- LiZnAlF6 (P2): HSE06 hybrid DFT calculated band gap 7.96 eV
- La2MoO6 (I-42m): r2SCAN meta-GGA calculated band gap 3.97 eV [measured: band gap = 3.65 eV (powder, absorption edge from reflection spectrum)]
- InOI (Pmmn), start: r²SCAN: GW (G0W0 from r²SCAN) calculated band gap 2.83 eV
- Li4Ti5O12 (C2/c): DD-r²SCANH calculated band gap 5.16 eV [measured: Li4Ti5O12 (alloy, Fd-3m): band gap = 3.14 eV (film, 295 K, spectroscopic ellipsometry)]